DFT results

| formula | space group | system | measured | theory | mean atomic volume [Å3/atom] |
|---|---|---|---|---|---|
| tetragonal CaTiO3 perovskite | - | +1.5% [110] uniaxial strain | unstrained CaTiO3 (I4/mcm): volume = 11.76 Å³/atom (298 K, diffraction) | r2SCAN | 11.3 |
| Ge2H7NS | Cc, monoclinic | - | - | rVV10 | 13.0 |
| IrAu5 | C2/m, monoclinic | - | - | HSE06 | 16.9 |
| ordered Ca2Si0.5Ge0.5O4 | Cmmm, orthorhombic | - | - | r2SCAN | 11.2 |
| NpBr3 | P6_3/m, hexagonal | (0001) in-plane biaxial strain of +0.8% | unstrained NpBr3 (P63/m): volume = 29.73 Å³/atom (diffraction) | r2SCAN | 30.6 |
| Pd2NiSi2 | P3m1, trigonal | - | - | r2SCAN | 15.3 |
| Mg2KAlTe4 | I-42m, tetragonal | - | - | HSE06 | 34.9 |
| monoclinic benzene (C6H6) | - | pressure: 4 GPa | C6H6 (P21/c) at ambient pressure: volume = 8.31 Å³/atom (120 K, diffraction) | HSE06+D3 | 7.6 |
| Zr2MnAg | P4/mmm, tetragonal | pressure: 7.5 GPa | - | r2SCAN | 17.2 |
| Nb8Ta3AlMo4 | Pm-3m | - | - | PBEsol | 16.8 |
| CoNi3SiGe | P3m1, trigonal | pressure: 9 GPa | - | PBEsol | 10.5 |
| ordered AlSe0.5S0.5 | Cm, monoclinic | - | - | HSE06+D3 | 25.5 |